First-principles data

[r2SCANh] RbCu2S3 (#12): O2 uptake by weight in the first reaction step = 1.6 %
[r²SCAN] Ti2Ta3W (P-1): total magnetic moment per atom = 0.00 Bohr magnetons per atom
[r²SCAN] (132)-oriented Zr3GaO surface (#63): surface energy γ = 1.85 J/m2
[HSE] Cu2Al6O5(BO3)4 (Cm): calculated band gap = 4.13 eV
[r²SCAN] Ba4B2ON4 (Cmce): calculated band gap = 3.24 eV
[r2SCAN+rVV10] Ga4GeSb2Se (#121): elastic shear modulus = 35 GPa, Young's modulus E = 87 GPa
[r²SCAN] Ni2PdP (#63): compression modulus = 201 GPa
[r²SCAN] Mn2Ga3 (#83): cell volume per atom = 14.4 Å³/atom
[r2SCAN+U] Co2P2O7 (cobalt(II) pyrophosphate) (#14): compression modulus = 120 GPa
[r2SCAN+rVV10] Ba2H3I (P-3m1), (11-22) surface: surface energy γ = 0.53 J/m2
[r2SCAN+U] Fe7(AsO4)6 (#2): crystal density = 4.48 g cm⁻³, decomposition energy ΔEd (compound minus competing phases) = -8 meV atom⁻¹
[r²SCAN] Y4Si3 (I-43d): cell volume per atom = 24.3 Å³/atom
[HSE] Li6MgI8 (#225): calculated Eg^dir = 4.49 eV
[HSE] KScO2 (#166): calculated band gap = 5.36 eV
[the RPA on the volume (on r2SCAN's orbitals)] Rb2WO4 (rubidium tungstate) (#12): equilibrium volume V0 within the random phase approximation (RPA) = 19.81 Å³/atom [lab value: volume = 20.38 Å³/atom (diffraction)]
[r²SCAN] Fe5Al4Si (#123), ISPIN = 1: cell volume per atom = 11.2 Å³/atom
[r²SCAN] Bi3VO7 (#2): calculated band gap = 2.94 eV
[r²SCAN] NaYMgWO6 (P21): crystal density = 6.05 g cm⁻³, decomposition energy ΔEd (compound minus competing phases) = -14 meV atom⁻¹, cohesive energy Ec = 6.11 eV/atom
[r²SCAN] Li5IrZn2 (#166): total magnetic moment per atom = 0.00 Bohr magnetons per atom
[r2SCAN+DMFT at 600 K with a fixed double counting] monoclinic iron germanide: magnetic-ion contribution to the states at the poorer edge of the DMFT gap (0 if there is no gap or a wide band sets it) = 0.00 %, DMFT lasting moment m averaged over the Fe sites = 1.09 μB
[r²SCAN] Sr2Cu2CoO2S2 (#139): heat of formation = -1.56 eV/atom
[r2SCAN+rVV10] monoclinic yttrium oxyhydroxide: total magnetic moment per atom = 0.00 Bohr magnetons per atom
[r²SCAN] W2Si (I4/mcm): compression modulus = 299 GPa
[r²SCAN] V5Te4 (C2/m): elastic shear modulus = 32 GPa, Young's modulus E = 80 GPa
[r²SCAN] monoclinic silver monoxide: crystal density = 7.60 g cm⁻³, decomposition energy ΔEd (compound minus competing phases) = -34 meV atom⁻¹, cohesive energy Ec = 3.01 eV/atom [lab value: density = 7.483 g/cm³ (298 K)]
[r2SCAN+rVV10] Co3Se4 (tricobalt tetraselenide) (#12): smallest principal value of the plasma frequency tensor = 0.70 eV, largest principal value of the plasma frequency tensor = 0.94 eV, unscreened plasma frequency along a = 0.93 eV, b-axis plasma frequency = 0.70 eV, intraband plasma frequency for c-axis polarisation = 0.86 eV, rms electron velocity at the Fermi level = 2.09 10⁵ m/s
[r2SCAN+U] CaMnGe2O6 (#15): cell volume per atom = 12.4 Å³/atom
[r²SCAN] Fe3CoGa (Cm): largest atom-resolved magnetic moment = 2.92 μB, saturation magnetization = 1.86 T, Fermi-level spin polarization magnitude = 26 %, min(E_non-FM) − EFM = 57 meV per magnetic atom
[r2SCAN+U] Cs2MnF5 (#123): crystal density = 3.97 g cm⁻³, decomposition energy ΔEd (compound minus competing phases) = -28 meV atom⁻¹
[HSE] dimorphite (tetraarsenic trisulfide): calculated Eg^dir = 2.71 eV
[r²SCAN] NbMoAl6 (P4/mmm), (112) surface: work function = 4.42 eV
[r²SCAN] La2Rh2Sn (C2/c): compression modulus = 92 GPa